First-principles data

beta-NaN3 | DFT-LDA | calculated band-gap energy: 3.81 eV
Zr2NbCN2 (I4mm) | SCAN | calculated band-gap energy: 0.00 eV
Ta2AgAl5 (#123), on the lattice of Ta2CuAl5 | DFT (PBEsol) | calculated band-gap energy: 0.00 eV
rock-salt SnAs (#225) | SCAN | calculated band-gap energy: 0.00 eV
ordered In0.25Ga0.75P (#115), on the lattice of InGa3As4 | DFT (PBEsol) | calculated band-gap energy: 0.50 eV
K2HF (#123) | DFT (PBE) | calculated band-gap energy: 3.95 eV
Cd2STe (P-4m2) | PBE+D3(BJ) | calculated band-gap energy: 0.53 eV
LiBeAs (#129), on the lattice of LiBeP | DFT-LDA | calculated band-gap energy: 0.92 eV
alpha-Zr2N2S, +2% biaxial strain in the (0001) plane, other dimensions held | HSE06 hybrid DFT | calculated band-gap energy: 1.49 eV [observed: Zr2N2S (P63/mmc): optical gap 2.9 eV (film, nanostructure, 99 nm, ellipsometry)]
face-centered cubic Pd | PBE+SOC | calculated band-gap energy: 0.00 eV [observed: band gap 0 eV (a metal, no gap)]
CsCl (F-43m) | GW (G0W0 from PBE) | calculated band-gap energy: 7.23 eV [observed: CsCl (CsCl type, Pm-3m): band gap 8.3 eV (mostly low-temperature values)]
Zr2CN (#123) | r2SCAN meta-GGA | calculated band-gap energy: 0.00 eV
L12 Pt3In (Pm-3m), -1% biaxial strain in the (001) plane | r2SCAN meta-GGA | calculated band-gap energy: 0.00 eV [observed: unstrained Pt3In (Cu3Au type, Pm-3m): band gap 0 eV (a metal, no gap)]
AlB2-type TiB2, at 7.5 GPa | DFT (PBEsol) | calculated band-gap energy: 0.00 eV [observed: TiB2 (P6/mmm) at ambient pressure: band gap 0 eV (a metal, no gap)]
GaB2N2P (#119) | HSE06@PBE | calculated band-gap energy: 1.82 eV
LiAlSi (F-43m), +1% biaxial strain in the (110) plane | HSE06 hybrid DFT | calculated band-gap energy: 0.46 eV
GaBP2 (#156), +1.2% biaxial strain in the (0001) plane | DFT-LDA | calculated band-gap energy: 0.29 eV
rock-salt RbF (Fm-3m) | HSE06@PBE | calculated band-gap energy: 7.80 eV [observed: band gap 10.3 eV (NaCl structure)]
ordered Sc0.5In0.5N (#129) | DFT (PBEsol) | calculated band-gap energy: 0.37 eV
Ga2AlSb3 (#156) | PBEsol+D3(BJ) | calculated band-gap energy: 0.24 eV
rock-salt SrSe (#225), at 2 GPa | GLLB-SC | calculated band-gap energy: 4.09 eV [observed: SrSe (NaCl type, Fm-3m) at ambient pressure: optical gap 3.73 eV (300 K, absorption edge)]
ZrSi2-type HfSi2 | DFT-LDA | calculated band-gap energy: 0.00 eV [observed: band gap 0 eV (metallic, no gap)]
bcc Mo, +1.5% shear strain between [110] and [001] | DFT (PBE) | calculated band-gap energy: 0.00 eV [observed: unstrained Mo (Im-3m): band gap 0 eV (a metal, no gap)]
AgAlS2 (#156), +1.5% uniaxial strain along [0001], other dimensions held | GW (G0W0 from PBE) | calculated band-gap energy: 2.66 eV [observed: unstrained AgAlS2 (chalcopyrite, I-42d): band gap 3.13 eV]
ordered AlSb0.75As0.25 (#215) | DFT-LDA | calculated band-gap energy: 0.80 eV
δ-Al3Ni2 (P-3m1), +3% uniaxial strain along [0001] | WC | calculated band-gap energy: 0.00 eV
ordered CuBr0.5Cl0.5 (#115) | DFT (PBEsol) | calculated band-gap energy: 0.50 eV
GaInN2 (R-3m) | TPSS | calculated band-gap energy: 0.54 eV [observed: In0.5Ga0.5N (alloy, wurtzite, P63mc): band gap 1.75 eV (film, 295 K, optical absorption)]
D022 TiAl3 (I4/mmm) | r2SCAN meta-GGA | calculated band-gap energy: 0.00 eV [observed: TiAl3 (phase not stated): band gap 0 eV (metallic, no gap)]
wurtzite BP (#186) | GW (G0W0 from LDA) | calculated band-gap energy: 1.81 eV [observed: BP (F-43m): band gap 2.0 eV (298 K)]
Mo3Ag (#221) | DFT (PBEsol) | calculated band-gap energy: 0.00 eV
AlB2P3 (#119) | DFT (PBE) | calculated band-gap energy: 0.64 eV